First-principles data

Compound  Symmetry  System  Theory  Remark  Result  observed
hexagonal Fe5Si3  P63/mcm  -  DFT-PBEsol  -  electronic density of states near the Fermi level (within about 0.4 eV) 0.876 states/eV per atom; spin polarization around the Fermi energy -34.91 %; largest on-site spin moment 1.681 Bohr magnetons  ordered moment 1.05 μB (D8_8 (Mn5Si3 type), for Fe, 0 K, 4d site)
trigonal Mo2SSe3  P3m1  neutral Mo vacancy (next to 6 Se), 24-atom cell  r2SCAN+D3(BJ)  -  avg. 1NN radial relaxation around the defect (+ outward, − inward) -0.055 Å; maximum change in position of a host atom 0.062 Å  -
GaP  -  (11-20) film, about 8 Å thick, with N for the outermost P  DFT-PBE  -  electron affinity χ 4.26 eV  -
tetragonal TiHfCN  P4/mmm  (110) surface plane, 4.5 Å film  DFT-r2SCAN  doubtful: it includes the strain energy of another functional's geometry  specific surface energy 1.63 J/m2  -
β-Ga2O3  C2/m  (100) surface, 6.0 Å film  PBE+D4  -  electron affinity χ 4.78 eV  electron affinity 4 eV (single crystal, (100) face, photoemission spectroscopy)
In2NSb  R3m  (11-20) surface, 7.8 Å film  DFT-r2SCAN  doubtful: it includes the strain energy of another functional's geometry  specific surface energy 0.16 J/m2  -
rhombohedral Al2O3  R3m  N-on-O substitution (site 2 of 3), under -2% of biaxial strain in the (0001) plane, 16.7% N  PBE+D2  -  total spin moment ms of the cell 0.997 Bohr magnetons; largest on-site spin moment 0.456 Bohr magnetons  -
ZrSi2-type HfSi2  -  neutral Si vacancy (next to 4 Hf and 4 Si), 30-atom cell  DFT-r2SCAN  -  avg. 1NN radial relaxation around the defect (+ outward, − inward) 0.004 Å; maximum change in position of a host atom 0.073 Å  -
monoclinic Fe3Co2Pt  P2/m  (100) surface plane, 12.6 Å film  DFT-PBE  -  mean distance to the closest neighbouring atom 2.432 Å; film thickness t from the outermost nuclear positions 10.57 Å; minimum interatomic distance 2.336 Å  -
trigonal AgSb2AlSe5  P3m1  -  r2SCAN+rVV10  -  electronic density of states near the Fermi level (within about 0.2 eV) 0.135 states/eV per atom  -
monoclinic Hf2ZrS4Se2  C2/m  -  vdW-DF-cx  -  calculated minimum direct energy gap 0.831 eV  -
MgO  -  (110) surface plane, 4.5 Å film  DFT-PBEsol  -  electron affinity χ 3.17 eV  MgO (Fm-3m): electron affinity 0.85 eV
hexagonal BaTl2  P63/mmc  (10-10) surface plane, 4.5 Å film  DFT-PBEsol  -  mean distance to the closest neighbouring atom 3.177 Å; film thickness t from the outermost nuclear positions 2.594 Å; minimum interatomic distance 2.871 Å  -
orthorhombic RuNiSi2  Pmn21  -  DFT (LDA)  -  calculated E_gap (HOMO-LUMO) 0.000 eV  -
AgAl  R-3m  -  DFT-PBEsol  -  electronic density of states near the Fermi level (within about 0.2 eV) 0.345 states/eV per atom  -
trigonal Rh3Si2  P-3m1  (0001) surface plane, 15.1 Å film  WC  -  electronic density of states near the Fermi level (within about 0.2 eV) 0.447 states/eV per atom  -